{"formula": "C6CdCs2FeN6", "sg": "Fm-3m, cubic", "case": "+2.4% biaxial strain in the (001) plane, other dimensions held", "xc": "PBE", "average nearest-neighbor distance [Å]": 1.637, "shortest bond length from Cs to its first coordination sphere [Å]": 3.883, "longest Cs–X distance (X = first-shell neighbor) [Å]": 3.997}
{"formula": "fcc copper", "xc": "LDA", "elastic modulus C44 [GPa]": 98.20, "Poisson's ratio from the Hill-averaged bulk and shear moduli": 0.347, "speed of sound (longitudinal, polycrystalline) [km s⁻¹]": 5.291, "S-wave velocity of the polycrystalline material [km s⁻¹]": 2.559, "elastic-constant Debye temperature TD [K]": 385.6, "expt.": "C44 75.3 GPa, Poisson's ratio 0.36 (298 K), longitudinal speed of sound 5 km/s (298 K), transverse speed of sound 2.27 km/s (298 K), Debye temperature 315 K (fcc)"}
{"formula": "CoNi2Pd", "sg": "I-4m2, tetragonal", "xc": "PBEsol", "N(E) within ~0.2 eV of EF [states/eV per atom]": 1.233, "average Fermi velocity [10⁵ m/s]": 2.688, "spin polarization ratio near the Fermi energy [%]": -74.22, "maximum site-projected spin moment [Bohr magnetons]": 1.801}
{"formula": "BiGaNi2", "sg": "Pmc21, orthorhombic", "xc": "PBEsol", "cell length a [Å]": 3.699, "unit cell dimension b [Å]": 6.007, "unit-cell edge length c [Å]": 5.713, "mass density [g cm⁻³]": 10.36, "average nearest-neighbor distance [Å]": 2.448, "shortest bond length from Bi to its first coordination sphere [Å]": 2.617}
{"formula": "AlInO3", "sg": "R-3c, rhombohedral", "xc": "r2SCAN", "CBM effective mass [m_e]": 0.31}
{"formula": "B2NP", "sg": "P-4m2, tetragonal", "xc": "RPBE", "CBM effective mass [m_e]": 0.31}
{"formula": "Mo2SSe3", "sg": "Pmn21, orthorhombic", "xc": "HSE06", "computed VBM–CBM gap [eV]": 1.34}
{"formula": "PbAl2ZrO6", "sg": "I-42m", "xc": "LDA", "CBM effective mass [m_e]": 0.94}
{"formula": "Fe2HfSi2", "sg": "Pbcm, orthorhombic", "case": "-4.5% biaxial strain in the (100) plane", "xc": "PBE", "longest Hf–X distance (X = first-shell neighbor) [Å]": 3.256, "lattice strain Δd/d0 of the (100) planes [%]": 3.271}
{"formula": "KNbO3", "sg": "Amm2", "xc": "HSE06@PBE", "computed minimum direct band gap [eV]": 4.635}
{"formula": "wurtzite gallium mononitride", "case": "at 12 GPa", "xc": "PBEsol", "relative volume variation [%]": -5.473}
{"formula": "Ge5Si3C2", "sg": "R3m", "case": "+3% biaxial strain in the (0001) plane, other dimensions held", "xc": "PBE", "N(E) within ~0.2 eV of EF [states/eV per atom]": 0.083}